DFT results

We ran r2SCAN meta-GGA on the (111) facet of Li2O [#225] and found that its ionization potential (IP) is 4.11 eV.

We ran PBEsol+DMFT at 600 K with a fixed double counting, paramagnetic on Cr3GaS6 [#141] (double counting: fixed, bands: pbesol, kelvin: 600) and found that its DMFT-calculated electronic gap of the paramagnet is 1.1 eV, its maximum persistent local magnetic moment along one axis in the paramagnetic state (DMFT) is 3.06 Bohr magnetons and its largest instantaneous local magnetic moment along one axis from DMFT is 3.29 Bohr magnetons.

When the (111) surface of Ho3ScO6 [Ia-3] is calculated with r2SCAN+rVV10 (remark: 4f levels left out), the ionization potential (IP) is 5.84 eV.

We ran r2SCAN+rVV10 on Al2CaAs2 [#166] and found that its cell volume per atom is 23.1 Å3/atom.

We ran r2SCAN meta-GGA on the (10-17) surface of ZnMnTi2O6 [R3] and found that its surface energy γ is 0.94 J/m2.

We ran the RPA on the volume (on r2SCAN's orbitals) on β-NaFeO2-type SnMgN2 and found that its RPA equilibrium volume is 13.86 Å3/atom.

We ran r2SCAN meta-GGA on Co2Fe8Ge [#12] and found that its net magnetization is 2.27 μ_B/atom.

We ran r2SCAN meta-GGA on NiSc3Si3 [#12] and found that its ΔEf is -0.89 eV per atom.

When the (001) facet of IrRa2O5 [#62] is calculated with r2SCAN+rVV10, the ionization potential (IP) is 3.19 eV.

When the (112) facet of GaBeCuSe3 [#8] is calculated with r2SCAN+rVV10, the surface energy γ is 0.61 J/m2.

We ran r2SCAN+D4 on C14H7O3N2Cl2F [P-1] and found that its ρ is 1.72 g/cm^3 and its formation energy ΔEcp relative to the most competing phases is 345 meV/atom.

When VNiO3 [#2] is calculated with r2SCAN+U, the calculated energy gap is 1.17 eV.

We ran r2SCAN meta-GGA on orthorhombic GaFeO3 and found that its cell volume per atom is 10.4 Å3/atom.

We ran r2SCAN+rVV10 on Al2Sr3As4 [#15] and found that its calculated energy gap is 1.48 eV.

We ran r2SCAN meta-GGA on Nb6Mo5Rh [Immm] and found that its net magnetization is 0.00 μ_B/atom.

As measured, CdO (Fm-3m) has an optical gap of 2.3 eV (direct). When wurtzite CdO is calculated with HSE06 hybrid DFT, the calculated energy gap is 1.10 eV.

We ran r2SCAN meta-GGA on Ga11ZnZrHf3 [#99] and found that its ρ is 9.06 g/cm^3, its formation energy ΔEcp relative to the most competing phases is 13 meV/atom, its energy of cohesion is 4.02 eV per atom and its total DOS at the Fermi energy is 0.22 per eV per atom.

We ran r2SCAN+rVV10 on NaAgCdS2 [P2/m] and found that its net magnetization is 0.00 μ_B/atom.

When Fe2LiI6 [#15] is calculated with r2SCAN meta-GGA, the ρ is 3.96 g/cm^3, the formation energy ΔEcp relative to the most competing phases is 1 meV/atom and the energy of cohesion is 2.64 eV per atom.

We ran r2SCAN+U on Mn4O9P2 [#14] and found that its largest atomic magnetic moment is 4.21 Bohr magnetons, its magnetic polarization J is 0.00 T and its energy of the lowest non-ferromagnetic order relative to the ferromagnetic state is -32 meV per magnetic atom.

We ran r2SCAN meta-GGA on AlMnTa [#74] and found that its ρ is 9.72 g/cm^3, its formation energy ΔEcp relative to the most competing phases is -23 meV/atom, its energy of cohesion is 5.24 eV per atom and its total DOS at the Fermi energy is 0.25 per eV per atom.

When AgFe(SeO4)2 [C2/m] is calculated with r2SCAN+U, the ρ is 4.53 g/cm^3 and the formation energy ΔEcp relative to the most competing phases is -2 meV/atom.

In experiments on BaF2 (Fm-3m), the volume is 19.86 Å³/atom (diffraction). When cubic BaF2 [Fm-3m] is calculated with r2SCAN+U, the cell volume per atom is 19.8 Å3/atom.

When the (102) surface of PrTiN2 [Pmmn] is calculated with r2SCAN meta-GGA, the work function is 3.62 eV.

When V3Sr4O10 [#139] is calculated with r2SCAN meta-GGA (remark: the magnetic order is undecided), the largest atomic magnetic moment is 0.86 Bohr magnetons and the abs(P(EF)) is 98 %.

When CuY2Ge4O12 [#2] is calculated with r2SCAN+U+rVV10, the ρ is 4.85 g/cm^3 and the formation energy ΔEcp relative to the most competing phases is 49 meV/atom.

When orthorhombic NaClO4 [Cmcm] is calculated with r2SCAN meta-GGA, the bulk modulus K is 26 GPa.

We ran r2SCAN meta-GGA on TiGeSi [Cmcm] and found that its bulk modulus K is 125 GPa.

When the (021) facet of ReN2 [#14] is calculated with r2SCAN meta-GGA, the surface energy γ is 1.74 J/m2.

We ran a photovoltaic cell's simulation (drift-diffusion, with G0W0's gap and AMSET on r2SCAN's bands) on MgGeAsP [#24] (light: 520, lifetime: 1, gap: G0W0, bands: semilocal) and found that its ηPV (520 nm laser illumination) is 43.4 %, its open-circuit voltage (VOC) at a laser wavelength of 520 nm is 1.60 V, its Jsc/Pin (520 nm laser) is 333 mA/W and its J–V curve fill factor at a laser wavelength of 520 nm is 81 %.

We ran r2SCAN meta-GGA on SrBe2N2 [I4/mcm] and found that its bulk modulus K is 113 GPa.

When Ba4OF6 [#137] is calculated with r2SCAN meta-GGA, the ρ is 4.76 g/cm^3, the formation energy ΔEcp relative to the most competing phases is 25 meV/atom and the energy of cohesion is 5.38 eV per atom.